First-principles data

| compound | symmetry | case | method | remark | result | observed |
|---|---|---|---|---|---|---|
| Al$_{3}$RhMg$_{2}$ | R$\bar{3}$m | - | DFT-HSE06 | - | computed energy band gap 0.00 eV | - |
| AgCuSiSe$_{3}$ | P2$_{1}$ | - | DFT-PBEsol | - | bulk modulus B 66 GPa | - |
| Ta3Al2 | P4/mbm | - | PET-MAD-S 1.6 (machine-learned potential) | - | C44 136.7 GPa; VRH Poisson's ratio 0.225; polycrystalline longitudinal elastic wave velocity v$_{l}$ 5.229 km s⁻¹; aggregate shear-wave velocity V$_{S}$ 3.113 km s⁻¹; elastic Debye temperature θ$_{D}$ 400.8 K | - |
| CuMo | P2$_{1}$/m | - | DFT (LDA) | - | computed energy band gap 0.00 eV | - |
| ordered Ti₂Mo₀.₅W₀.₅C₂ | Pm | +1.5% biaxial strain in the (001) plane, other dimensions held | DFT-PBEsol | - | lowest optical phonon frequency at Γ (imaginary shown as negative) 126.5 1/cm | - |
| Nb$_{2}$CaBaB$_{8}$ | Immm | - | DFT-r2SCAN | - | lowest optical phonon frequency at Γ (imaginary shown as negative) 108.6 1/cm | - |
| GaAlAg$_{2}$S$_{4}$ | I$\bar{4}$ | - | DFT-HSE06 | - | computed energy band gap 2.71 eV | - |
| BaSbAuTe$_{3}$ | P2$_{1}$/m | - | DFT-HSE06 | - | computed energy band gap 0.86 eV | - |
| Zn$_{6}$SeTe$_{5}$ | Pmm2 | - | Stillinger-Weber (force field) | - | cell volume per atom 27.4 A^3/atom | - |
| Cu$_{4}$K$_{4}$SeS$_{3}$ | Imm2 | - | DFT-r2SCAN | without LO-TO splitting | highest optical phonon frequency at Γ 313 1/cm | - |
| AgTi$_{4}$C$_{2}$Sb | P$\bar{6}$m2 | - | DFT-PBEsol | - | density of states within about 0.2 eV of the Fermi energy 0.599 states/eV per atom; G$_{VRH}$ 62.83 GPa; VRH-averaged elastic modulus E 164.3 GPa; C11 247.2 GPa; C12 113.4 GPa; C13 76.95 GPa | - |
| ZnSnF6 | R-3 | +3% biaxial strain in the (0001) plane | PET-OMat-S (machine-learned potential) | - | elastic strain energy 1.695 meV per atom; ⟨σ$_{∥}$⟩ (tension positive) 0.668 GPa | - |
| VS2 | R3m | -3.6% uniaxial strain along [1-100], other dimensions held | HISS | - | net magnetic moment μ 0.33 Bohr magnetons per atom | - |
| CsK3Ag2As2 | Pm | - | DFT-PBEsol | - | G$_{VRH}$ 9.60 GPa; VRH-averaged elastic modulus E 25.03 GPa; highest Γ-point phonon frequency of the simulation cell 225.6 1/cm; mixing energy relative to Cs$_{2}$AgAs and K$_{2}$AgAs in the Cmcm structure 14.07 meV per atom; VRH Poisson's ratio 0.303; polycrystalline longitudinal elastic wave velocity v$_{l}$ 2.858 km s⁻¹ | - |
| Sr$_{2}$CsO$_{6}$I | R$\bar{3}$ | - | PBEsol+D3(BJ) | - | static dielectric constant κ 9.4 | - |
| IrPbKH$_{6}$ | F$\bar{4}$3m | - | DFT (LDA) | - | CBM effective mass 0.49 m_0 | - |
| GaSc$_{2}$Mg | Fm$\bar{3}$m | - | TPSS | - | E$_{form}$ -0.37 eV atom⁻¹ | - |
| MgHg$_{3}$S$_{4}$ | P$\bar{4}$3m | - | DFT-PBEsol | - | bulk modulus B 59 GPa | - |
| RhKTe$_{2}$ | P$\bar{3}$m1 | - | PET-OMat-S (machine-learned potential) | - | E$_{form}$ -0.63 eV atom⁻¹ | - |
| Sr2P2O7 | C2/m | - | DFT-PBEsol | - | aggregate shear-wave velocity V$_{S}$ 2.717 km s⁻¹; elastic Debye temperature θ$_{D}$ 372.0 K | - |
| CoAgP | F$\bar{4}$3m | - | rev-vdW-DF2 | - | computed energy band gap 0.00 eV | - |
| Cu$_{2}$LuLaO$_{2}$Te$_{2}$ | P4mm | - | vdW-DF-cx | doubtful: it includes the strain energy of another functional's geometry | E$_{form}$ -1.88 eV atom⁻¹ | - |
| BiScO$_{3}$ | Cc | (001) biaxial strain, ε = +3% | DFT-r2SCAN | without LO-TO splitting | highest optical phonon frequency at Γ 639 1/cm | - |
| Zn$_{2}$AgAu$_{2}$Ca | P$\bar{3}$m1 | biaxially strained by -3% in the (0001) plane, cell otherwise fixed | DFT-r2SCAN | - | density of states within about 0.2 eV of the Fermi energy 0.346 states/eV per atom; elastic strain energy 27.70 meV per atom; ⟨σ$_{∥}$⟩ (tension positive) -8.440 GPa | - |
| GeSi5 | P3m1 | - | GLLB-SC | - | computed minimum direct energy gap 1.986 eV | - |
| Co$_{4}$AgNb | F$\bar{4}$3m | - | PET-OMat-S (machine-learned potential) | - | E$_{form}$ 0.02 eV atom⁻¹ | - |
| Ti$_{2}$RuHfN$_{2}$ | Pm | - | r²SCAN+SOC | - | E$_{form}$ -1.08 eV atom⁻¹ | - |
| Ni$_{3}$PdCo$_{2}$As$_{3}$ | Amm2 | - | DFT-r2SCAN | - | E$_{form}$ -0.17 eV atom⁻¹ | - |
| IrFeSrSe$_{6}$ | P312 | - | DFT (LDA) | - | density of states within about 0.2 eV of the Fermi energy 0.484 states/eV per atom; spin polarization ratio near the Fermi energy -19.67 %; maximum spin magnetic moment on a single atom 0.391 μB | - |
| NiCu$_{3}$ | R$\bar{3}$m | - | DFT-r2SCAN | - | cell volume per atom 11.2 A^3/atom | - |
| rock-salt gallium monotelluride | - | (001) biaxial strain, ε = +1.5% | PET-MAD-S 1.6 (machine-learned potential) | - | cell volume per atom 25.7 A^3/atom | unstrained GaTe (C2/m): volume = 29.94 Å³/atom (diffraction) |
| WB$_{2}$ (tungsten diboride) | R$\bar{3}$m | - | DFT-r2SCAN | - | E$_{form}$ -0.35 eV atom⁻¹ | - |